DFT results

Compound  Space group  Case  lab value  Functional  Remark  Result
potassium gadolinium telluride (KGdTe2)  R-3m  -0.8% uniaxial deformation along [0001]  -  DFT (r2SCAN)  -  maximum local spin moment 7.058 μB; energy relative to the unstrained structure 0.268 meV atom⁻¹; longitudinal stress in uniaxial tension (+) or compression (−) -0.295 GPa
calcium rhenium fluoride (CaReF6)  R-3  under biaxial strain of +2% in the (11-20) plane, other dimensions fixed  -  DFT (LDA)  -  maximum local spin moment 2.436 μB
barium nickel oxide (Ba3NiO4)  R-3c  +2.4% [11-20] uniaxial strain, lateral dimensions fixed  -  r2SCAN+rVV10  -  maximum local spin moment 1.381 μB
rubidium hexafluororuthenate(V)  R-3m  -  -  r2SCAN+SOC  -  maximum local spin moment 2.170 μB; largest absolute orbital contribution to an atom's magnetic moment 0.029 μB
K2FeGeTe4  I-42m  -1% uniaxial deformation along [001]  -  DFT (r2SCAN)  -  maximum local spin moment 3.503 μB; energy relative to the unstrained structure 0.586 meV atom⁻¹; longitudinal stress in uniaxial tension (+) or compression (−) -0.572 GPa
Be3Mn3Se4Te2  P3m1  -  -  HLE17  not the ground state  maximum local spin moment 4.519 μB
Sc3TiIn4 intermetallic  I4/mmm  -  -  DFT-PBEsol  doubtful: two programs disagree under PBEsol  maximum local spin moment 1.069 μB
copper cobalt chromium oxide (Cu2CoCrO4)  C2/m  biaxially strained by +2.4% in the (001) plane  -  PBEsol+U  -  maximum local spin moment 2.980 μB
RuAg3  P-6m2  on the lattice of RuRh3  -  DFT-PBEsol  doubtful  maximum local spin moment 0.405 μB
Pr2Ti2O5S2  I4/mmm  -  -  HISS  -  maximum local spin moment 1.926 μB
CoAs2O6  P-31m  -  ordered moment = 2.66 μB (for Co, low-temperature neutron powder diffraction)  EV93  not the ground state  maximum local spin moment 2.684 μB
calcium cobalt fluoride (CaCoF6)  R-3m  with the lattice vectors of BaCoF6  -  hybrid DFT (HSE06)  -  maximum local spin moment 3.615 μB
neodymium tungsten oxide (Nd2W2O9)  P-1  -  -  r2SCANh  -  maximum local spin moment 2.934 μB
NiC2N2SeS  Cm  -  -  hybrid DFT (HSE06)  -  maximum local spin moment 1.581 μB
CdRhF6  R-3  on the lattice of HgRhF6  -  DFT (r2SCAN)  -  maximum local spin moment 0.646 μB
gadolinium vanadate  P4/nbm  -  -  TASK  -  maximum local spin moment 6.752 μB